DFT-PBEsol run on PbSnZn2Te4 (I-4) finished: volume = 35 Å3/atom
PET-MAD-S 1.6 (machine-learned potential) run on SnGe3Si6 (Imm2), -3% biaxial strain in the (100) plane finished: volume = 21 Å3/atom
MS2 run on ordered Mg₀.₅Zn₀.₅Pt (P4/mmm, No. 123) finished: volume = 14 Å3/atom
MACE-MPA-0 (machine-learned potential) run on AgSnF₆ (P-1, No. 2) finished: volume = 17 Å3/atom [measured: volume = 14.73 Å³/atom (diffraction)]
r2SCAN+rVV10 run on MnIr₈ (I4/mmm, No. 139) finished: volume = 14 Å3/atom
r2SCAN-L run on AlBNP (Pmm2), -3% biaxial strain in the (010) plane finished: volume = 11 Å3/atom
DFT-HSE06 run on La₃Bi₂Te (Immm, No. 71) finished: volume = 36 Å3/atom
DFT-PBEsol run on Nb₃CrC₄ (Pm-3m, No. 221), +1% biaxial strain in the (001) plane finished: volume = 11 Å3/atom
rev-vdW-DF2 run on SrCuTeF (P4/nmm, No. 129) finished: volume = 21 Å3/atom
vdW-DF-C09 run on matlockite-type BaFBr (P4/nmm, No. 129) finished: volume = 25 Å3/atom [measured: volume = 25.20 Å³/atom (diffraction)]
optB86b-vdW run on LuSbO₄ (I4₁/a, No. 88) finished: volume = 12 Å3/atom
DFT-PBEsol run on Sc₂CoAl₈ (P4/mmm, No. 123) finished: volume = 16 Å3/atom
MACE-MPA-0 (machine-learned potential) run on CaGeN (P4/nmm), +3% uniaxial strain along [001] finished: volume = 16 Å3/atom
PET-OMAD-S+D3(BJ) (machine-learned potential) run on seleninyl fluoride (Pca2₁, No. 29), at 2 GPa finished: volume = 14 Å3/atom [measured: SeOF2 (Pca21) at ambient pressure: volume = 16.44 Å³/atom (diffraction)]
TPSS run on cubic sodium antimonide finished: volume = 27 Å3/atom [measured: Na3Sb (P63/mmc): volume = 29.48 Å³/atom (diffraction)]
DFT-r2SCAN run on Sr₄ZnCuO₆ (C2/m, No. 12) finished: volume = 15 Å3/atom
PET-OMAD-S (machine-learned potential) run on ordered In₀.₆Ga₀.₄P (I-4m2, No. 119) finished: volume = 23 Å3/atom
DFT-r2SCAN run on Ag₄CuAu₃Sb₄ (I-42m, No. 121) finished: volume = 21 Å3/atom
DFT-PBEsol run on AgInCl₄ (I-4, No. 82), at 6 GPa finished: volume = 22 Å3/atom
HSE12s run on Cs₂LiInCl₆ (Fm-3m, No. 225), at 1 GPa finished: volume = 27 Å3/atom [measured: Cs2LiInCl6 (R-3m) at ambient pressure: volume = 28.02 Å³/atom (diffraction)]
DFT-PBEsol run on ScNi4Zn (F-43m) finished: volume = 12 Å3/atom
DFT-HSE06 run on C49 HfSi2 (Cmcm), at 8 GPa finished: volume = 15 Å3/atom [measured: HfSi2 (Cmcm) at ambient pressure: volume = 16.23 Å³/atom (diffraction)]
DFT (LDA) run on GeS2O8 (C2/m) finished: volume = 12 Å3/atom
DFT-PBEsol run on CaIn₂Zn₃ (P4/mmm, No. 123) finished: volume = 21 Å3/atom
DFT-r2SCAN run on SnGeSi₄ (P3m1, No. 156) finished: volume = 23 Å3/atom
DFT-PBEsol run on zinc-blende MgSe (F-43m) finished: volume = 26 Å3/atom
DFT-r2SCAN run on ordered Mg₀.₆Zn₀.₄Te (I-4m2, No. 119) finished: volume = 32 Å3/atom
PET-OMat-S (machine-learned potential) run on C15 NbCr₂, -1.6% uniaxial strain along [001] finished: volume = 14 Å3/atom [measured: unstrained NbCr2 (Fd-3m): volume = 14.13 Å³/atom (diffraction)]
DFT-HSE06 run on LiAlSiSe4 (I-4) finished: volume = 24 Å3/atom
PET-OMat-S (machine-learned potential) run on Rb₂Fe₃IrAs₄ (C222, No. 21) finished: volume = 22 Å3/atom
r2SCAN+D3(BJ) run on CuAu-ordered InCuS₂ (P-4m2, No. 115) finished: volume = 21 Å3/atom [measured: InCuS2 (I-42d): volume = 21.04 Å³/atom (diffraction)]
DFT-HSE06 run on Pd2AuZn3 (P4/mmm), at 2.5 GPa finished: volume = 15 Å3/atom